Pb4SnSTe4 [R3m]
functional: PET-OMAD-S (machine-learned potential)
remark: without LO-TO splitting
maximum zone-center phonon frequency (no LO-TO splitting): 186 1/cm

Al2LaPtGa [I4mm]
functional: PET-MAD-S 1.6 (machine-learned potential)
remark: without LO-TO splitting
maximum zone-center phonon frequency (no LO-TO splitting): 290 1/cm

In4P3As [P3m1], ε_[0001] = +2.4%, uniaxial
functional: HSE06
remark: without LO-TO splitting
maximum zone-center phonon frequency (no LO-TO splitting): 327 1/cm

CsHSe [Ama2]
functional: PBEsol
remark: without LO-TO splitting
maximum zone-center phonon frequency (no LO-TO splitting): 2230 1/cm

BaSI [Immm]
functional: r2SCAN
remark: without LO-TO splitting
maximum zone-center phonon frequency (no LO-TO splitting): 489 1/cm

Ti2Te [P6_3/mmc]
functional: PBEsol
remark: without LO-TO splitting
maximum zone-center phonon frequency (no LO-TO splitting): 321 1/cm

GeBi2Te4 [R-3m]
functional: r²SCAN+rVV10
remark: without LO-TO splitting
maximum zone-center phonon frequency (no LO-TO splitting): 153 1/cm
experiment: highest zone-centre phonon = 152 cm⁻¹ (single crystal, 300 K, Raman scattering)

Li8SF6 [R-3]
functional: PBEsol
remark: without LO-TO splitting
maximum zone-center phonon frequency (no LO-TO splitting): 572 1/cm

Y2SeS [R3m]
functional: PBEsol
remark: without LO-TO splitting
maximum zone-center phonon frequency (no LO-TO splitting): 324 1/cm

Sc3ZnO [Pm-3m]
functional: vdW-DF-C09
remark: without LO-TO splitting
maximum zone-center phonon frequency (no LO-TO splitting): 531 1/cm

SnGeO2 [P4mm], (001) biaxial strain, ε = -1.5%
functional: LDA
remark: without LO-TO splitting
maximum zone-center phonon frequency (no LO-TO splitting): 517 1/cm

In2Ga2AsSb3 [Pmm2], (100) biaxial strain, ε = -2%
functional: SG4
remark: without LO-TO splitting
maximum zone-center phonon frequency (no LO-TO splitting): 222 1/cm

InGa3P3Sb [R3m], +1% biaxial strain in the (0001) plane
functional: r2SCAN
remark: without LO-TO splitting
maximum zone-center phonon frequency (no LO-TO splitting): 362 1/cm

Y2CoGe [Amm2]
functional: PBEsol
remark: without LO-TO splitting
maximum zone-center phonon frequency (no LO-TO splitting): 228 1/cm

Br2ICl [C2/m], (001) biaxial strain, ε = +3%
functional: rVV10
remark: doubtful: it relaxed to a cell whose proportions differ from the given one's by over 8%; without LO-TO splitting
maximum zone-center phonon frequency (no LO-TO splitting): 238 1/cm

MoNi5 [Cmmm]
functional: PET-OMAD-S (machine-learned potential)
remark: without LO-TO splitting
maximum zone-center phonon frequency (no LO-TO splitting): 274 1/cm

MgBeGeSiAs4 [I-4]
functional: r2SCAN
remark: without LO-TO splitting
maximum zone-center phonon frequency (no LO-TO splitting): 474 1/cm

ZrTe [P-6m2]
functional: HISS
remark: without LO-TO splitting
maximum zone-center phonon frequency (no LO-TO splitting): 217 1/cm

GaSb2BP4 [Pm]
functional: r2SCAN
remark: without LO-TO splitting
maximum zone-center phonon frequency (no LO-TO splitting): 720 1/cm

Ta2VSi2 [P4/mbm]
functional: PET-OMAD-S (machine-learned potential)
remark: without LO-TO splitting
maximum zone-center phonon frequency (no LO-TO splitting): 492 1/cm

GaAlS2Se [Cm], +1% (100) biaxial strain, out-of-plane dimension fixed
functional: rVV10
remark: without LO-TO splitting
maximum zone-center phonon frequency (no LO-TO splitting): 469 1/cm

rhombohedral Ni3C, (10-10) biaxial strain, ε = +1%
functional: PBEsol
remark: without LO-TO splitting
maximum zone-center phonon frequency (no LO-TO splitting): 702 1/cm

hexagonal Mg3BN3
functional: rVV10
remark: without LO-TO splitting
maximum zone-center phonon frequency (no LO-TO splitting): 1790 1/cm

BaAuO2 [P6_3/mmc], shear strain of +3.38% between the [0001] and [11-20] directions
functional: PBEsol
remark: without LO-TO splitting
maximum zone-center phonon frequency (no LO-TO splitting): 692 1/cm